Computed values

* tetragonal intermetallic RuCuAl (space group I4mm), using the NiCuAl cell parameters: r2SCAN average DOS within approximately ±0.2 eV of the Fermi level 0.868 states/eV per atom, average electron speed at the Fermi level 3.244 10⁵ m/s, Drude plasma energy ħω_p averaged over directions 5.201 eV, ħω_p,ab 5.490 eV, intraband plasma frequency ωp (E ∥ c) 4.568 eV, (ρλ)_avg over directions 7.209 10⁻¹⁶ Ω m²
* orthorhombic FeSeS (space group P21212), (2+2) SL: PBEsol enthalpy of formation -0.5 eV per atom
* AlB2-type tantalum diboride: PET-OMAD-S (machine-learned potential) average volume per atom 9 Å³ per atom; vs measured: volume = 8.81 Å³/atom (diffraction)
* half-Heusler TiNiSi, pressure: 5 GPa: GW (G0W0 from PBE) calculated direct band gap 2.112 eV
* tetragonal intermetallic Cu2MoRu (space group P4/mmm): PBEsol B0 234 GPa
* cubic LaRh3B (lanthanum rhodium boride) (space group Pm-3m): vdW-DF average DOS within approximately ±0.2 eV of the Fermi level 0.819 states/eV per atom
* tetragonal SnGe4C (space group I-4m2): PET-OMAD-S (machine-learned potential) shear modulus (VRH average) 31.51 GPa, Hill-averaged Young's modulus 83.39 GPa, second-order elastic constant C11 118.3 GPa, second-order elastic constant C12 55.91 GPa, second-order elastic constant C13 60.30 GPa, second-order elastic constant C33 118.5 GPa
* TaRuRhAl (space group P4mm): PET-OMat-S (machine-learned potential) average volume per atom 15 Å³ per atom
* trigonal ZrSiC2 (space group P3m1): PBEsol (remark: doubtful) electron effective mass m* 0.23 m_e
* NaCl-type barium monotelluride, +2% biaxial strain in (110), no Poisson relaxation: PBE+D3(BJ) direction-averaged hole mass mh (harmonic mean) 0.289 m_e, E_strain 7.996 meV atom⁻¹, average in-plane stress (tensile positive) 1.435 GPa
* Ta2RuAl (space group I4/mmm): PET-OMAD-S (machine-learned potential) (remark: doubtful: it relaxed to a cell whose proportions differ from the given one's by over 8%; without LO-TO splitting) highest phonon wavenumber at q = 0 (without LO–TO splitting) 377 1/cm
* cubic intermetallic ScRu (space group Pm-3m), using the TiRu cell parameters: AM05 average DOS within approximately ±0.2 eV of the Fermi level 0.721 states/eV per atom, average electron speed at the Fermi level 6.152 10⁵ m/s, shear modulus (VRH average) 87.71 GPa, Hill-averaged Young's modulus 235.7 GPa, second-order elastic constant C11 392.1 GPa, second-order elastic constant C12 180.9 GPa; vs measured: unstrained ScRu (B2, Pm-3m): Young's modulus = 155 GPa